DFT-r2SCAN run on PtMoO4 (P-1) finished: volume = 10.9 Å³ per atom
DFT-PBEsol run on TaAu3 (P-6m2) finished: elastic Debye temperature = 187.8 K
GFN1-xTB (tight binding) run on Ta-Ag compound TaAg₈ (I4/mmm, tetragonal) finished: volume = 18.1 Å³ per atom
EV93 run on Pt₂SnS₃Se₃ (P3m1, trigonal), under biaxial strain of -2.4% in the (0001) plane, other dimensions fixed finished: hole mass (harmonic mean over directions) = 0.612 m_e
SevenNet-0 (machine-learned potential) run on La₂MgSiO₆ (R-3, rhombohedral) finished: lowest optical phonon at the zone centre (negative if imaginary) = 35.92 cm⁻¹
SOGGA run on ScB₂YN₄ (Pmm2, orthorhombic) finished: volume = 10.1 Å³ per atom
PET-OMat-S (machine-learned potential) run on Fe-Pt-Ni compound Fe₂Pt₂Ni₇ (C2/m, monoclinic) finished: bulk modulus = 196 GPa
PET-OMAD-S (machine-learned potential) run on barium zirconium titanium oxide Ba₃ZrTi₂O₉ (Amm2, orthorhombic), 3 GPa finished: volume = 13.0 Å³ per atom
DFT-PBEsol run on Cr-Ni-Pt compound Cr₂NiPt₅ (I4/mmm, tetragonal) finished: elastic constant C13 = 193.3 GPa, elastic constant C33 = 374.1 GPa, elastic constant C44 = 147.3 GPa, largest spin moment on one atom = 2.626 μB, Poisson's ratio (Hill average) = 0.293, longitudinal speed of sound in a polycrystal = 4.947 km/s
PBEsol+SOC run on TiNi2Pd2Cu3 (P4mm), on the lattice of MnNi2Pd2Cu3 finished: density of states within about 0.2 eV of the Fermi level = 0.320 states/eV per atom
DFT-HSE06 run on SiTe₂ (I-42d, tetragonal), 6 GPa finished: volume = 27.5 Å³ per atom
rSCAN run on silver bismuth selenide Ag₃BiSe₄ (P-43m, cubic) finished: energy of formation = -0.10 eV per atom
DFT-PBEsol run on Fe₂BaSb₄O₁₄ (C2/c, monoclinic) finished: volume = 14.4 Å³ per atom
DFT-PBEsol run on Ni-Cu-Al compound Ni₂CuAl₃ (P3m1, trigonal) finished: elastic constant C33 = 290.6 GPa, elastic constant C44 = 60.09 GPa, Poisson's ratio (Hill average) = 0.319, longitudinal speed of sound in a polycrystal = 6.057 km/s, transverse speed of sound in a polycrystal = 3.124 km/s, elastic Debye temperature = 445.7 K
DFT-HSE06 run on V₂MnBaK₂O₈ (P-3m1, trigonal) finished: volume = 15.0 Å³ per atom [experiment: volume = 15.02 Å³/atom (293 K, diffraction)]
rMS-RPBEl run on LuN2 (Fm-3m) finished: volume = 13.0 Å³ per atom
DFT-r2SCAN run on manganese nickel molybdenum oxide Mn₂NiMoO₆ (R3, rhombohedral) (remark: doubtful) finished: volume = 10.3 Å³ per atom
DFT-PBEsol run on layered perovskite Nb₂Sr₂O₇ (Cmc2₁, orthorhombic) finished: volume = 13.7 Å³ per atom [experiment: volume = 13.58 Å³/atom (diffraction)]
rev-vdW-DF2 run on Fe₂AsI (R3m, rhombohedral), 3 GPa finished: lattice constant a = 3.613 Å, lattice constant c = 20.05 Å, density = 6.894 g/cm³, mean distance to the nearest neighbour = 2.375 Å, shortest distance from As to its first shell of neighbours = 2.309 Å, longest distance from As to its first shell of neighbours = 2.408 Å
DFT-PBEsol run on titanium zinc carbide Ti₆Zn₂C (Fm-3m, cubic) finished: density of states within about 0.2 eV of the Fermi level = 1.385 states/eV per atom
DFT-HSE06 run on ordered SnS₀.₄Se₀.₆ (I4/mmm, tetragonal), using the Ge₅S₂Se₃ cell parameters finished: theoretical band gap = 0.00 eV
PET-MAD-S 1.6 (machine-learned potential) run on W2Ru4IrPt (C2), C2 order finished: volume = 14.2 Å³ per atom
TASK run on Ga3AlPAs3 (Pmm2), on the lattice of Ga3AlPSb3 finished: theoretical band gap = 0.81 eV
r2SCAN+rVV10 run on Co-Pt-Fe compound CoPtFe₆ (P-6m2, hexagonal) (remark: not the ground state) finished: density of states within about 0.2 eV of the Fermi level = 0.604 states/eV per atom, spin polarisation near the Fermi level = -55.84 %, largest spin moment on one atom = 3.003 μB
GFN1-xTB (tight binding) run on Ga₇P₂As₃Sb₂ (Cm, monoclinic) finished: volume = 24.9 Å³ per atom
DFT-r2SCAN run on Hf2TiW3C2 (P3m1), +0.75% biaxial strain in the (0001) plane finished: volume = 15.0 Å³ per atom
DFT-r2SCAN run on Fe3CoS6 (R-3) (remark: doubtful: it includes the strain energy of another functional's geometry) finished: energy of formation = -0.35 eV per atom
EAM (force field) run on Ta-Co-Ag compound Ta₂Co₃Ag₂ (R3m, rhombohedral) finished: lowest optical phonon at the zone centre (negative if imaginary) = 26.01 cm⁻¹
PET-OMat-S (machine-learned potential) run on Pd-Al compound Pd₃Al (Cmmm, orthorhombic) finished: energy of formation = -0.57 eV per atom
r2SCAN+rVV10 run on TiPt2SSe5 (P3m1) finished: volume = 21.5 Å³ per atom
r2SCAN+rVV10 run on Sn2BiNbO6 (R3), +4.5% uniaxial strain along [11-20], other dimensions held finished: mean distance to the nearest neighbour = 2.071 Å, shortest distance from O to its first shell of neighbours = 1.991 Å, longest distance from O to its first shell of neighbours = 2.386 Å
DFT-HSE06 run on Na2Ba2UO2S4 (P-1), +3.6% uniaxial strain along [001] finished: longest distance from O to its first shell of neighbours = 1.847 Å